First-principles data

Experimentally, unstrained BN (hexagonal, P63/mmc) has a band gap of 6.4 eV (approximate). We ran GFN1-xTB (tight binding) on w-boron nitride (No. 186) ((11-20)-plane biaxial strain: +1.6%) and found that its calculated band gap is 9.00 eV. In experiments on Cs2SnBr2I4 (alloy, Fm-3m), the optical gap is 1.4 eV (film, UV-vis-NIR absorption edge). When orthorhombic Cs2SnBr2I4 (No. 44) (+1.6% uniaxial deformation along [001], cell otherwise fixed) is calculated with LAK, the calculated band gap is 0.94 eV. As measured, unstrained BaZrO3 (cubic perovskite, Pm-3m) has a band gap of 5.3 eV. We ran PBE on cubic perovskite barium zirconate ((110)-plane biaxial strain: +0.8%) and found that its calculated band gap is 3.03 eV. As measured, unstrained BaTiO3 (perovskite, P4mm) has a band gap of 3.22 eV. When rhombohedral barium titanate (No. 160) ((0001)-plane biaxial strain: +1%) is calculated with GW (G₀W₀@LDA), the calculated band gap is 4.10 eV.